Q: What does LDA give for Li2TaNbO6 [R3] (+0.8% biaxial strain in the (0001) plane)?
A: The calculated minimum direct band gap is 3.513 eV.

Q: What does PBE give for an atomically thin sheet of CdF2 (+1.6% uniaxial strain along a shortest lattice vector)?
A: The frequency of the lowest Γ-point optical mode (negative values denote imaginary frequencies) is 222.9 cm-1.

Q: What does PBE+D4 give for cubic Li2S [Fm-3m] (on the lattice of Li2Se)?
A: The compression modulus is 22 GPa.
As measured, unstrained Li2S (Fm-3m) has a bulk modulus of 52 GPa.

Task: estimate the HSE06@PBE result for tetragonal Ca2CdSnF8 [P4mm].
Answer: calculated minimum direct band gap 4.598 eV

Q: What does r²SCAN+SOC give for Na2Te [P63/mmc] (at 0.5 GPa)?
A: The average volume per atom is 27.1 Å³/atom.
Experiment gives Na2Te (Fm-3m) at ambient pressure a volume of 32.42 Å³/atom (diffraction).

Q: What does LDA give for tetragonal HfCoB2 [I-4m2] (remark: doubtful: it includes the strain energy of another functional's geometry)?
A: The ΔEf is -0.57 eV per atom.

Task: estimate the revPBE result for trigonal HgZn5S6 [P3m1].
Answer: average volume per atom 21.8 Å³/atom

Task: estimate the PBEsol result for tetragonal DyNbS4 [I-4m2] (at 1 GPa).
Answer: volumetric strain -2.047 %

Q: What does GFN1-xTB (tight binding) give for tetragonal ordered Ge0.5Si2.5N4 [I-4] (+1.5% uniaxial strain along [110], other dimensions held)?
A: The calculated minimum direct band gap is 3.678 eV.

Q: What does r²SCAN+D4 give for SiS2-type BeBr2?
A: The average volume per atom is 26.8 Å³/atom.
Measurements on BeBr2 (Ibam) find a volume of 26.77 Å³/atom (diffraction).

Q: What does LDA give for orthorhombic Pb8S2Se3Te3 [Pmm2] (+2% uniaxial strain along [001])?
A: The average volume per atom is 29.1 Å³/atom.

Task: estimate the SevenNet-0 (machine-learned potential) result for pyrite-type PdAs2.
Answer: average volume per atom 18.9 Å³/atom
Measurements on PdAs2 (Pa-3) find a volume of 17.87 Å³/atom (diffraction).

Task: estimate the PBE+U result for KMn2As2O8 [R-3].
Answer: lattice parameter a 5.123 Å and cell parameter along the c axis 27.02 Å

Q: What does PBE give for cubic perovskite SrMnO3 (remark: not the ground state)?
A: The compression modulus is 163 GPa.
When SrMnO3 (4-layer polytype, P63/mmc) is measured, the bulk modulus is 115.6 GPa (powder, synchrotron XRD in diamond anvil cell).

Q: What does PET-MAD-S 1.6 (machine-learned potential) give for trigonal Ga5InN6 [P3m1] (+1% biaxial strain in the (0001) plane)?
A: The E_strained − E_unstrained is 2.880 meV/atom and the avg. in-plane stress (+ = tension) is 3.736 GPa.

Task: estimate the PET-MAD-S 1.6 (machine-learned potential) result for orthorhombic Cs2ZnBr4 [Pnma] (+1% uniaxial strain along [010]).
Answer: average volume per atom 38.5 Å³/atom
Measurements on unstrained Cs2ZnBr4 (Pnma) find a volume of 38.24 Å³/atom (diffraction).

Q: What does PBEsol give for trigonal Cu2AuCl3 [P-3m1]?
A: The ΔEf is -0.15 eV per atom.

Task: estimate the r2SCAN result for anatase (TiO2).
Answer: electron band mass 0.63 mₑ
As measured, it has an electron mass of 1 m_e (anatase, smallest effective mass, slightly oxygen-deficient).

Task: estimate the PBEsol result for monoclinic Pd2Ni2SiGe3 [Pm] (-2% biaxial strain in the (001) plane).
Answer: density of states within about 0.2 eV of the Fermi energy 0.333 states/eV per atom, E_strained − E_unstrained 7.801 meV/atom and avg. in-plane stress (+ = tension) -4.396 GPa

Q: What does PBE give for LuGaAl2O6 [R3]?
A: The compression modulus is 179 GPa.

Q: What does r2SCAN give for zinc-blende InBi?
A: The average volume per atom is 38.6 Å³/atom.
In the lab, InBi (P4/nmm) shows a volume of 29.88 Å³/atom (diffraction).

Q: What does PBE give for trigonal WSiC2 [P3m1]?
A: The average volume per atom is 11.7 Å³/atom.

Q: What does EAM (force field) give for rhombohedral Ag2Cu2Al [R3m]?
A: The average volume per atom is 15.1 Å³/atom.

Q: What does PBEsol give for monoclinic Sn3GeSi2N8 [Pm] (+3% biaxial strain in the (001) plane)?
A: The longest Sn bond length in the first coordination shell is 2.087 Å and the perpendicular strain ε⊥ along the (001) normal is -2.560 %.

Task: estimate the PET-OMAD-S (machine-learned potential) result for tetragonal NiAl7 [I4/mmm] (+3.6% biaxial strain in the (001) plane, other dimensions held).
Answer: E_strained − E_unstrained 23.98 meV/atom and avg. in-plane stress (+ = tension) 6.563 GPa

Task: estimate the PBEsol result for cubic GeTe.
Answer: average volume per atom 25.7 Å³/atom
Experimentally, it has a volume of 27.16 Å³/atom (diffraction).

Task: estimate the LDA result for trigonal RbAu3PI [P3m1] (+4.5% shear strain between [11-20] and [0001]) (remark: doubtful: it relaxed to a cell whose proportions differ from the given one's by over 8%).
Answer: E_strained − E_unstrained 2.703 meV/atom and shear stress σs 0.712 GPa

Q: What does r2SCAN give for orthorhombic CaScMnO4 [P2_12_12_1]?
A: The magnetic moment per atom is 0.00 Bohr magnetons per atom.

Q: What does PBEsol give for HfWSiPd [Pmmm]?
A: The density of states within about 0.2 eV of the Fermi energy is 0.558 states/eV per atom and the average band velocity magnitude at EF is 3.307 10⁵ m/s.

Task: estimate the PBEsol result for rhombohedral TiNbSi2 [R-3m] (remark: without LO-TO splitting).
Answer: highest Γ-point phonon frequency 404 cm-1

Q: What does PBE give for tetragonal Zr4CoAu [I422] (+3.6% shear strain between [100] and [001])?
A: The avg. NN distance rNN is 2.761 Å, the distance from gold to the closest atom in its first coordination shell is 2.672 Å and the longest Au bond length in the first coordination shell is 2.872 Å.

Task: estimate the PBEsol result for rhombohedral ThGa2C [R-3m] (remark: without LO-TO splitting).
Answer: highest Γ-point phonon frequency 988 cm-1